zincblende ZnSe (space group F-43m) was studied in r²SCAN, where its mean lattice thermal conductivity at 300 K equals 19.73 W/(m K) and its mean lattice thermal conductivity at 300 K with a single isotope of each element equals 20.99 W/(m K). In experiments on it, the thermal conductivity is 19 W/(m K) (sphalerite).
Within GGA-PBEsol, MnFe2Co3Si6 (space group C2/m) is found to have a bulk modulus of 243 GPa.
RbYS2 (space group P6_3/mmc) (under biaxial strain of +1.5% in the (10-10) plane) was studied in r²SCAN (remark: without LO-TO splitting), where its highest zone-center phonon frequency equals 309 cm⁻¹.
Within HSE, CaIn2O4 (space group Fd-3m) is found to have a formation energy of -2.09 eV per atom.
Within HSE, NbIrCo2 (space group P4/mmm) (under biaxial strain of -0.8% in the (110) plane) is found to have a lowest optical phonon at the zone centre (negative if imaginary) of 161.8 cm⁻¹.
Within r2SCAN+D3(BJ)-ATM, ordered In0.25Ga0.5Al0.25Sb (space group Amm2) is found to have a volume of 30.2 Å³ per atom.
Within PBEsol+DMFT, ordered Hf0.5Ti0.5Si2 (space group C2/m) is found to have a largest lasting moment of a d shell in the paramagnet of 0.103 μB, a largest instantaneous moment of a d shell of 1.629 μB and a mass enhancement of the quasiparticles of 1.059.
Al4NPAs2 (space group Pm) was studied in vdW-DF3-opt2, where its computed band gap equals 0.00 eV.
iridarsenite (IrAs2) was studied in r²SCAN, where its mean distance from the Ir site to its 6 nearest neighbours equals 2.476 Å.
BaHfP2 (space group R-3m) was studied in r2SCAN+SOC, where its formation energy equals -1.32 eV per atom.
Within PET-MAD-S 1.6 (machine-learned potential), YNbS4 (space group P2/c) is found to have a lowest optical phonon at the zone centre (negative if imaginary) of 86.58 cm⁻¹.
Within optPBE-vdW, BaZnOS (space group P3m1) is found to have a volume of 22.0 Å³ per atom. Experiment gives BaZnOS (Cmcm) a volume of 19.47 Å³/atom (240 K, diffraction).
CaPtCuSi2 (space group I-4m2) was studied in r²SCAN, where its formation energy equals -0.71 eV per atom.
CdScSe2 (space group R-3m) was studied in DFT-LDA, where its density of states within about 0.2 eV of the Fermi level equals 0.598 states/eV per atom and its mean Fermi velocity equals 3.456 10⁵ m/s.
Within HISS, RbLi2F3 (space group Immm) is found to have a computed band gap of 10.60 eV.
Within LC-ωPBE, Sc3In2GaN6 (space group P3m1) is found to have a computed band gap of 7.30 eV.
Nb4Rh4Ga2BiSb (space group I-4) was studied in GGA-PBEsol (remark: doubtful), where its mean electron effective mass equals 0.20 electron masses.
Within r2SCAN+SOC, Cu2GeTe3 (space group Imm2) (remark: doubtful: it includes the strain energy of another functional's geometry) is found to have a formation energy of -0.11 eV per atom. In the lab, Cu2GeTe3 (phase not stated) shows a formation enthalpy of -92 kJ/mol, or -0.159 eV/atom (298 K, EMF).
Within r²SCAN, NaCN phase III is found to have a volume of 15.7 Å³ per atom.
Within r²SCAN, Al7P5As2 (space group R3m) is found to have a computed band gap of 1.57 eV.
HgHf2Ti (space group P4/mmm) was studied in WC, where its volume equals 19.6 Å³ per atom.
Within HSE12s, η-AuSn4 (space group Ccce) is found to have a density of states within about 0.4 eV of the Fermi level of 0.379 states/eV per atom.
La2CuNi2 (space group Immm) was studied in vdW-DF3-opt1, where its density of states within about 0.2 eV of the Fermi level equals 0.806 states/eV per atom.
Within HSE, ordered Cs0.5Li0.5I (space group P4/nmm) (under uniaxial strain of +3% in the [001] direction, other dimensions fixed) is found to have a computed smallest direct gap of 4.930 eV.
Within RS-DDH, rocksalt AgCl (space group Fm-3m) (+0.8% strain applied along the [111] axis) is found to have a computed band gap of 2.87 eV. Experimentally, unstrained AgCl (Fm-3m) has a band gap of 3.2 eV (indirect).
SrCa2As2P (space group Amm2) was studied in r²SCAN, where its mean distance from Sr to its 6 nearest neighbours equals 3.100 Å.
Within HSE, CsInS2 (space group C2/c) is found to have a computed band gap of 3.55 eV.
Pb3SnSTe3 (space group R3m) (+2% strain applied along the [0001] axis) was studied in DFT-LDA, where its lowest optical phonon at the zone centre (negative if imaginary) equals 36.13 cm⁻¹.
Within CAM-B3LYP, RbCa2TaO5 (space group Immm) is found to have a computed smallest direct gap of 8.139 eV.
CoGe2 (space group Fm-3m) was studied in SevenNet-0 (machine-learned potential), where its highest zone-centre vibration of the computed cell equals 218.0 cm⁻¹.
ordered Mg0.75Zn0.25O (space group C2/m) was studied in r²SCAN (remark: without LO-TO splitting), where its highest zone-center phonon frequency equals 571 cm⁻¹.
Within GGA-PBEsol, YCo2NiB (space group P4/mmm) is found to have a lowest optical phonon at the zone centre (negative if imaginary) of 78.77 cm⁻¹.